Simulation summary

| formula | symmetry | system | functional | remark | result | experiment |
|---|---|---|---|---|---|---|
| ordered Sc0.5In0.5N(110) surface | P4/mmm, no. 123 | film 11.5 angstroms in thickness | HSE | doubtful: the step to a band edge, which was taken from another method's bands, may not hold here | computed bandgap 0.82 eV | - |
| ordered Mg0.75Zn0.25O | Pm-3m, no. 221 | - | GGA-PBEsol | - | cell volume per atom 9.4 A^3/atom | - |
| 2H-WS2 | P63/mmc | sheet, 4 layers | PBE0@PBE | - | ionization potential 5.75 eV | WS2 (R3m): ionisation energy = 5.74 eV (film, 1 layer) |
| Fe2Co5(100) surface | C2/m, no. 12 | film 4.1 angstroms in thickness | GGA-PBE | - | density of states within about 0.2 eV of the Fermi energy 0.931 states/eV per atom; spin polarisation near the Fermi level -64.94 %; largest on-site spin moment 2.819 μ_B | - |
| cubic AlN(110) surface | F-43m, no. 216 | film 20.1 angstroms in thickness | r²SCAN | - | mean distance to the closest neighbouring atom 1.868 Å; film thickness measured between the outermost atomic centers 18.50 Å; minimum distance between any two atoms 1.779 Å | - |
| ordered Ge1.5Si1.5N4 | Pm, no. 6 | neutral vacancy on the nitrogen sublattice (site 1 of 8), pure-element reservoirs, 28-atom supercell | PET-OMat-S (machine-learned potential) | - | formation energy 3.05 eV | - |
| Sr2ZrSnO6 | Fm-3m | - | MACE-MPA-0 (machine-learned potential) | - | cell volume per atom 14.3 A^3/atom | - |
| BiSeBr | Pnma, no. 62 | - | r²SCAN | - | formation enthalpy -0.69 eV atom⁻¹ | - |
| ordered AgBr0.5I0.5(11-20) surface | R3m, no. 160 | film 6.7 angstroms in thickness | PET-MAD-S 1.6+D3(BJ) (machine-learned potential) | - | surface energy per unit area 0.18 J/m^2 | - |
| Mg3P2(11-20) surface | P-3m1, no. 164 | film 12.4 angstroms in thickness | GGA-PBEsol | - | mean distance to the closest neighbouring atom 2.554 Å; film thickness measured between the outermost atomic centers 10.51 Å; minimum distance between any two atoms 2.498 Å | - |
| SbGaSe2Te | - | freestanding sheet | GGA-PBE | doubtful | EA 4.20 eV | - |
| MgCdSnSiO6 | R3, no. 146 | neutral cadmium antisite on the tin site, pure-element reservoirs, 70-atom supercell | WC | doubtful: it includes the strain energy of another functional's geometry | formation energy 4.30 eV | - |
| In2SiGeO7 | Cm, no. 8 | - | PBE0@PBE | - | computed bandgap 5.01 eV | - |
| ordered In0.75Al0.25N | C2/m, no. 12 | - | GGA-PBEsol | - | computed bandgap 0.71 eV | - |
| bcc Fe | Im-3m | (001) surface, 4.2 Å film | GGA-PBE | - | work function φ 3.78 eV | work function = 4.4 eV ((001) face, approximate value) |
| BiSb3Se3Te3 | Cm, no. 8 | freestanding sheet, 1L | DFT-LDA | - | EA 4.98 eV | - |
| GaBAl2As2Sb2(010) surface | Cm, no. 8 | film 8.0 angstroms in thickness | PET-MAD-S 1.6+D3(BJ) (machine-learned potential) | - | surface energy per unit area 0.81 J/m^2 | - |
| ZrPtS2Se2 | Pm, no. 6 | freestanding sheet, 2 ML | r2SCAN+D3(BJ) | - | cleaving energy 0.40 J/m^2 | - |
| VCrTe3 | R-3, no. 148 | - | GGA-PBEsol | - | magnetic moment 1.01 μB/atom | - |
| SbAlSe3 | P3m1, no. 156 | titanium atom occupying an antimony lattice site, x_Ti = 14.3% | PBE+D3(BJ) | doubtful | net spin magnetization integrated over the cell 0.998 μ_B; largest on-site spin moment 0.738 μ_B | - |
| ordered Sn0.125Si0.875C | F-43m, no. 216 | - | GFN1-xTB (tight binding) | doubtful | m_h* (harmonic average over directions) 0.842 m0 | - |
| HfSnS4 | P-3m1, no. 164 | bismuth atom occupying a tin lattice site, substitution level 1/4 | HSEsol | doubtful | net spin magnetization integrated over the cell 0.500 μ_B; largest on-site spin moment 0.057 μ_B | - |
| ZnCd3Cl6Br2 | P3m1, no. 156 | - | PBE+D3 | - | computed bandgap 2.87 eV | - |
| Nb3W3C5 | Cm, no. 8 | - | GGA-PBEsol | - | computed bandgap 0.00 eV | - |